Simulation summary

We ran GFN1-xTB (tight binding) on CoNiSi4 (P4/mmm) (-1% uniaxial strain along [001]) (remark: without LO-TO splitting) and found that its ω_max(Γ) is 352 cm⁻¹.
We ran GGA-PBE on KNbSe2 (P6_3/mmc) (-1% biaxial strain in the (0001) plane) (remark: without LO-TO splitting) and found that its ω_max(Γ) is 301 cm⁻¹.
When CuAu-type LiBi (at 4 GPa) is calculated with PBE+D3 (remark: without LO-TO splitting), the ω_max(Γ) is 306 cm⁻¹.
When Al2NP (P-6m2) is calculated with rev-vdW-DF2 (remark: without LO-TO splitting), the ω_max(Γ) is 711 cm⁻¹.
When YHF (F-43m) is calculated with MACE-MPA-0 (machine-learned potential) (remark: without LO-TO splitting), the ω_max(Γ) is 852 cm⁻¹.
When Cd2AsI (P3m1) is calculated with SevenNet-0 (machine-learned potential) (remark: without LO-TO splitting), the ω_max(Γ) is 196 cm⁻¹.
We ran PET-OMat-S (machine-learned potential) on W2MoO9 (Cmmm) (remark: without LO-TO splitting) and found that its ω_max(Γ) is 933 cm⁻¹.
We ran GGA-PBEsol on CdZnSe2 (P3m1) (remark: without LO-TO splitting) and found that its ω_max(Γ) is 209 cm⁻¹.
When Ni2PdIn3 (Cmmm) is calculated with PET-OMat-S (machine-learned potential) (remark: without LO-TO splitting), the ω_max(Γ) is 229 cm⁻¹.
We ran DFT-LDA on a 2D form of GeSe (-3% biaxial strain in its plane) (remark: without LO-TO splitting) and found that its ω_max(Γ) is 224 cm⁻¹.
We ran DFT-LDA on Co2ZrSi2 (I4/mmm) (-0.75% uniaxial strain along [110]) (remark: without LO-TO splitting) and found that its ω_max(Γ) is 522 cm⁻¹.
We ran GGA-PBEsol on MgGaAlSe4 (I-4) (at 1 GPa) (remark: without LO-TO splitting) and found that its ω_max(Γ) is 372 cm⁻¹.
We ran PET-MAD-S 1.6 (machine-learned potential) on GaAlN2 (R3m) (remark: without LO-TO splitting) and found that its ω_max(Γ) is 720 cm⁻¹.
When Hg6S5Te (P3m1) is calculated with MACE-MPA-0 (machine-learned potential) (remark: without LO-TO splitting), the ω_max(Γ) is 253 cm⁻¹.
We ran GGA-PBEsol on MgIr2O4 (Fd-3m) (+3% biaxial strain in the (001) plane) (remark: without LO-TO splitting) and found that its ω_max(Γ) is 551 cm⁻¹.
We ran PBE+D3(BJ) on Hf2ZrS6 (C2/m) (-4.5% biaxial strain in the (001) plane) (remark: without LO-TO splitting) and found that its ω_max(Γ) is 349 cm⁻¹.
When TiWAl2 (I4/mmm) is calculated with EAM (force field) (remark: without LO-TO splitting), the ω_max(Γ) is 282 cm⁻¹.
We ran GGA-PBE on BiNbO4 (Cmmm) (remark: without LO-TO splitting) and found that its ω_max(Γ) is 717 cm⁻¹. Experiment gives BiNbO4 (Pnna) a highest zone-centre phonon of 894 cm⁻¹ (powder, Raman scattering at room temperature).
When HgSnSiO (R3m) is calculated with GGA-PBE (remark: without LO-TO splitting), the ω_max(Γ) is 521 cm⁻¹.
When Ir3VO6 (R3) is calculated with CHGNet 0.3.0 (machine-learned potential) (remark: without LO-TO splitting), the ω_max(Γ) is 662 cm⁻¹.
We ran GGA-PBE on In2PAs (P-4m2) (remark: without LO-TO splitting) and found that its ω_max(Γ) is 281 cm⁻¹.
When Au3Sb (Pmm2) is calculated with r²SCAN (remark: doubtful: it relaxed to a cell whose proportions differ from the given one's by over 8%; without LO-TO splitting), the ω_max(Γ) is 138 cm⁻¹.
When YBi2O4Cl (P4/mmm) (+1.5% biaxial strain in the (110) plane) is calculated with GGA-PBEsol (remark: without LO-TO splitting), the ω_max(Γ) is 526 cm⁻¹.
When GeSn2N4 (Pm) is calculated with PET-OMAD-S (machine-learned potential) (remark: without LO-TO splitting), the ω_max(Γ) is 823 cm⁻¹.
When MnFeSn (P6_3/mmc) is calculated with SevenNet-0 (machine-learned potential) (remark: without LO-TO splitting), the ω_max(Γ) is 224 cm⁻¹.
When In3GaNAs3 (Pmm2) is calculated with WC (remark: without LO-TO splitting), the ω_max(Γ) is 393 cm⁻¹.
When AgAuS (Cmcm) is calculated with DFT-LDA (remark: without LO-TO splitting), the ω_max(Γ) is 288 cm⁻¹.
When Ba2LaNbO6 (C2/m) (-3.6% biaxial strain in the (001) plane) is calculated with r²SCAN (remark: without LO-TO splitting), the ω_max(Γ) is 783 cm⁻¹.
When a sheet of Al2SeS (+2% biaxial strain in its plane) is calculated with revPBE (remark: without LO-TO splitting), the ω_max(Γ) is 450 cm⁻¹.
When a sheet of WSe2 is calculated with PET-OMat-S+D3(BJ) (machine-learned potential) (remark: without LO-TO splitting), the ω_max(Γ) is 305 cm⁻¹.
When MoAl2 (P4/mmm) (+1.5% biaxial strain in the (001) plane) is calculated with PET-OMat-S (machine-learned potential) (remark: without LO-TO splitting), the ω_max(Γ) is 360 cm⁻¹.
We ran PET-OMat-S (machine-learned potential) on Mg14ZnIn (Amm2) (remark: without LO-TO splitting) and found that its ω_max(Γ) is 257 cm⁻¹.